Calculated properties

formula  symmetry  case  method  remark  result  experiment
L12 Pd3Cr  -  +6.75% shear strain between [110] and [001]  mBEEF  not the ground state  density of states within about 0.2 eV of the Fermi level 1.161 states/eV per atom; mean Fermi velocity 2.954 10⁵ m/s; spin polarisation near the Fermi level 37.52 %; largest spin moment on one atom 3.446 μB; energy relative to the unstrained cell 13.30 meV/atom; shear stress 5.327 GPa  -
Mo2ZrCN2  I4mm  on the lattice of ZrNb2CN2  r2SCAN  -  density of states within about 0.2 eV of the Fermi level 0.441 states/eV per atom; Drude plasma energy (mean over directions) 5.298 eV; Drude plasma energy (in the basal plane) 6.452 eV; Drude plasma energy (along c) 0.975 eV; resistivity times mean free path, ρλ (mean over directions) 10.48 10⁻¹⁶ Ω m²; resistivity times mean free path, ρλ (in the basal plane) 7.098 10⁻¹⁶ Ω m²  -
Zr4GeC2P  P-6m2  -  HSE06  -  density of states within about 0.2 eV of the Fermi level 0.270 states/eV per atom  -
V3S2Se4  P-3m1  -  r2SCAN  -  density of states within about 0.2 eV of the Fermi level 0.487 states/eV per atom; spin polarisation near the Fermi level 82.23 %; largest spin moment on one atom 1.248 μB  -
Mo4WRu  P4/mmm  on the lattice of Ta4WRu  optB88-vdW  -  density of states within about 0.2 eV of the Fermi level 1.083 states/eV per atom  -
molybdenum  Im-3m  -0.8% biaxial strain in the (111) plane  revTPSS  -  density of states within about 0.2 eV of the Fermi level 0.598 states/eV per atom; mean Fermi velocity 8.139 10⁵ m/s; Drude plasma energy (mean over directions) 8.746 eV; Drude plasma energy (in the basal plane) 8.749 eV; Drude plasma energy (along c) 8.739 eV; resistivity times mean free path, ρλ (mean over directions) 5.981 10⁻¹⁶ Ω m²  Mo (Im-3m): product of resistivity and mean free path = 6.2 10⁻¹⁶ Ω m² (film, 295 K, by Fuchs' model, Fuchs-Sondheimer fit of resistivity against thickness); unstrained Mo (Im-3m): plasma energy = 7.5 eV, plasma energy = 7.46 eV (Drude fit by eye to infrared optical constants)
Li7Ni  Fm-3m  on the lattice of NiAg7  OFR2  -  density of states within about 0.2 eV of the Fermi level 0.434 states/eV per atom; largest spin moment on one atom 0.020 μB  -
Ti5Ag  P-6m2  -  rVV10  -  density of states within about 0.2 eV of the Fermi level 1.113 states/eV per atom  -